formula & symmetry & case & functional & remark & result & experiment \\
\hline
Cs2Se & Fm-3m & - & HSE06 & - & computed smallest valence-to-conduction band gap at the same k-point 3.178 eV & - \\
YSc2AlN4 & Cmmm & +2.4% equibiaxial strain in (010) & PET-OMat-S (machine-learned potential) & - & E_strain 11.35 meV per atom; average in-plane stress (tensile positive) 6.112 GPa & - \\
LuSc3S3O4 & Amm2 & - & HSE06 & doubtful: the cell and its end members may not have kept one structure & Lu4S3O4–Sc4S3O4 mixing energy (Amm2 endmembers as reference) 18.83 meV per atom & - \\
CsRb2Mg3H9 & R3m & - & r²SCAN & - & crystallographic density D_x 2.729 g/cm^3; mean nearest-neighbor separation 2.201 Å; lattice constant a 6.067 Å; c-axis lattice parameter 22.09 Å; mean separation ⟨d⟩ between cesium and its 12 closest neighbors 3.103 Å; mean separation ⟨d⟩ between rubidium and its 12 closest neighbors 3.085 Å & - \\
InGa2Sb3 & I-4m2 & under 3 GPa pressure & r²SCAN & - & lowest optical-branch frequency at the BZ center (negative for an imaginary mode) 45.81 cm^-1; mean phonon thermal conductivity κ_ph at a temperature of 300 K 13.96 W/(m·K); lattice contribution to the thermal conductivity normal to the c axis at room temperature 15.47 W/(m·K); direction-averaged lattice contribution to the thermal conductivity at room temperature with every element isotopically pure 14.13 W/(m·K) & - \\
ScV2Ga4 & I4/mmm & - & SG4 & - & electronic density of states near the Fermi level (within about 0.2 eV) 0.519 states/eV per atom & - \\
Al7GaP3As4Sb & Pm & - & HSE06 & - & E_f -0.6 eV per atom & - \\
Ta2CSi & Pmc21 & - & LDA & - & V/N 13 Å³/atom & - \\
rock-salt CdS & Fm-3m & +1% equibiaxial strain in (001) & AM05 & - & V/N 20 Å³/atom & unstrained CdS (F-43m): volume = 24.81 Å³/atom (diffraction) \\
Mg2Zn2STe3 & Cm & - & MACE-MPA-0 (machine-learned potential) & - & bulk modulus B_0 42 GPa & - \\
RbTlPdF3Br & Pm & (001)-plane biaxial strain: +2%, cell clamped out of plane & evGW0@r²SCAN & - & computed smallest valence-to-conduction band gap at the same k-point 4.751 eV & - \\
Hf2Ti3Pt & R-3m & - & r²SCAN+SOC & - & computed band-gap energy 0.0 eV & - \\
Ta2RuAlN2 & P4/nmm & - & GGA-PBEsol & - & E_f -0.7 eV per atom & - \\
Sc2PbHfO6 & R3 & with the lattice vectors of Sc2PbTiO6 & r²SCAN & - & mean nearest-neighbor separation 2.071 Å; average Hf-site bond length (6 nearest neighbors) 2.088 Å & - \\
TlGa3Al2P6 & P3m1 & - & MACE-MPA-0 (machine-learned potential) & - & lowest optical-branch frequency at the BZ center (negative for an imaginary mode) 34.91 cm^-1 & - \\
RbKPb2Sb2 & P4mm & - & r²SCAN & doubtful & c-axis lattice parameter 8.295 Å & - \\